Simulation summary

Sc3Ti3Ru2Al4 (I4/mmm); AM05; D(E) averaged from about 0.4 eV below to about 0.4 eV above E_F: 0.816 states/eV per atom
LuTi₂Ga₄ (I4/mmm); PBEsol; D(E) averaged from about 0.4 eV below to about 0.4 eV above E_F: 0.774 states/eV per atom
Pd₄PtAg₄ (I4/mmm); SG4; D(E) averaged from about 0.4 eV below to about 0.4 eV above E_F: 0.690 states/eV per atom; ΔH_mix relative to Pd₅Ag₄ (I4/mmm) and Pt₅Ag₄ (I4/mmm): -8.041 meV/atom
Al₂SnGeSe₃S (Cm); r²SCAN; D(E) averaged from about 0.4 eV below to about 0.4 eV above E_F: 0.268 states/eV per atom; highest zone-center phonon frequency of the computed cell: 453.9 cm-1
Zr₃Hf₂NbN₆ (P3m1), on the lattice of Zr3Ti2NbN6; vdW-DF3-opt1; D(E) averaged from about 0.4 eV below to about 0.4 eV above E_F: 0.322 states/eV per atom
WTiSe3Te (P3m1); LDA; D(E) averaged from about 0.4 eV below to about 0.4 eV above E_F: 0.396 states/eV per atom
ordered Zn₀.₂₅Cd₀.₇₅O (Pm-3m); vdW-DF3-opt2; D(E) averaged from about 0.4 eV below to about 0.4 eV above E_F: 0.229 states/eV per atom
CoGa₂ (P4/mmm); PBEsol; D(E) averaged from about 0.4 eV below to about 0.4 eV above E_F: 0.525 states/eV per atom; VRH shear modulus G: 72.60 GPa; E_Hill: 184.7 GPa; highest zone-center phonon frequency of the computed cell: 337.2 cm-1; direction-averaged ω_p: 5.880 eV; free-carrier plasma energy in the ab plane: 6.401 eV
η-Mn₃N₂, -2.4% uniaxial strain along [001]; r2SCAN+rVV10; D(E) averaged from about 0.4 eV below to about 0.4 eV above E_F: 0.320 states/eV per atom; largest single-site spin moment (m_max): 3.456 μ_B [experiment: unstrained Mn3N2 (I4/mmm): ordered moment = 3.4 μB (for Mn, 11 K, neutron powder diffraction)]
BaCdAu₂Zn (F222); PBEsol (remark: doubtful); D(E) averaged from about 0.4 eV below to about 0.4 eV above E_F: 0.471 states/eV per atom
Mg₄Au₄GaSn₃ (P-43m), on the lattice of Mg4Au4Al3Ga; r²SCAN; D(E) averaged from about 0.4 eV below to about 0.4 eV above E_F: 0.300 states/eV per atom
La₂YFe₃Si₆ (C2/m), +1.12% shear strain between [100] and [010]; r2SCAN+SOC; D(E) averaged from about 0.4 eV below to about 0.4 eV above E_F: 0.703 states/eV per atom; ΔE vs. the undeformed cell: 0.432 meV/atom; shear stress: 0.719 GPa
Ti₂Rh₂Co₃Ni (Fmmm); LDA; D(E) averaged from about 0.4 eV below to about 0.4 eV above E_F: 1.239 states/eV per atom
Sn₇Ge₄Si (P3m1); PBEsol; D(E) averaged from about 0.4 eV below to about 0.4 eV above E_F: 0.135 states/eV per atom
Hf₃Pd₃Cu₂AuIn₃ (Imm2); r²SCAN; D(E) averaged from about 0.4 eV below to about 0.4 eV above E_F: 0.386 states/eV per atom; highest zone-center phonon frequency of the computed cell: 172.4 cm-1; ΔH_mix relative to HfPdCuIn (F-43m) and HfPdAuIn (F-43m): 5.925 meV/atom
body-centered cubic V; WC; D(E) averaged from about 0.4 eV below to about 0.4 eV above E_F: 1.649 states/eV per atom
NbRhBi (F-43m); AM05; D(E) averaged from about 0.4 eV below to about 0.4 eV above E_F: 1.236 states/eV per atom; largest single-site spin moment (m_max): 0.000 μ_B
Ba₂Mg₂Al (C2/m); r²SCAN; D(E) averaged from about 0.4 eV below to about 0.4 eV above E_F: 0.707 states/eV per atom; highest zone-center phonon frequency of the computed cell: 259.1 cm-1
Y₃PS₂ (P-3m1); PBEsol; D(E) averaged from about 0.4 eV below to about 0.4 eV above E_F: 0.364 states/eV per atom; highest zone-center phonon frequency of the computed cell: 323.5 cm-1
HfTi₂C₂ (Immm); PBEsol; D(E) averaged from about 0.4 eV below to about 0.4 eV above E_F: 0.504 states/eV per atom; highest zone-center phonon frequency of the computed cell: 652.0 cm-1
Y6Mg2AlIn3 (I4mm); HISS; D(E) averaged from about 0.4 eV below to about 0.4 eV above E_F: 0.452 states/eV per atom
La₆As₂SbBi₃ (C2/m), at 3 GPa; optB88-vdW; D(E) averaged from about 0.4 eV below to about 0.4 eV above E_F: 0.218 states/eV per atom
Ag₆In (C2/m); HISS; D(E) averaged from about 0.4 eV below to about 0.4 eV above E_F: 0.231 states/eV per atom
Co₂NiCu₃Sn₆ (R-3); r²SCAN; D(E) averaged from about 0.4 eV below to about 0.4 eV above E_F: 0.529 states/eV per atom
WIr₂Rh (Cmcm); LDA; D(E) averaged from about 0.4 eV below to about 0.4 eV above E_F: 0.633 states/eV per atom
SnSi₆C₂Ge₅ (R3m); LDA; D(E) averaged from about 0.4 eV below to about 0.4 eV above E_F: 0.079 states/eV per atom
CdPbS₂ (P4/mmm); LDA; D(E) averaged from about 0.4 eV below to about 0.4 eV above E_F: 0.163 states/eV per atom; highest zone-center phonon frequency of the computed cell: 191.9 cm-1
La₂AgAuIn₂Ga₄ (C2); r2SCAN+SOC; D(E) averaged from about 0.4 eV below to about 0.4 eV above E_F: 0.300 states/eV per atom
Gd₃YIr₆Ga₂ (R3m); HSE06; D(E) averaged from about 0.4 eV below to about 0.4 eV above E_F: 0.412 states/eV per atom; degree of spin polarisation around E_F: 6.06 %; largest single-site spin moment (m_max): 7.114 μ_B; ΔH_mix relative to Y₂Ir₃Ga (R-3m) and Gd₂Ir₃Ga (R-3m): 0.688 meV/atom
V₃Zn₆Al₂Ga (C2/m), -2.25% biaxial strain in the (001) plane; r²SCAN; D(E) averaged from about 0.4 eV below to about 0.4 eV above E_F: 0.315 states/eV per atom; ΔE vs. the undeformed cell: 13.70 meV/atom; mean biaxial stress (tension positive): -7.535 GPa
Al₆MoWCo₄ (I4/mmm), on the lattice of Ti6MoWCo4; revTPSS; D(E) averaged from about 0.4 eV below to about 0.4 eV above E_F: 0.660 states/eV per atom; degree of spin polarisation around E_F: 9.91 %; largest single-site spin moment (m_max): 0.520 μ_B
MgScWO4 (Imma); r²SCAN; D(E) averaged from about 0.4 eV below to about 0.4 eV above E_F: 0.302 states/eV per atom; highest zone-center phonon frequency of the computed cell: 685.6 cm-1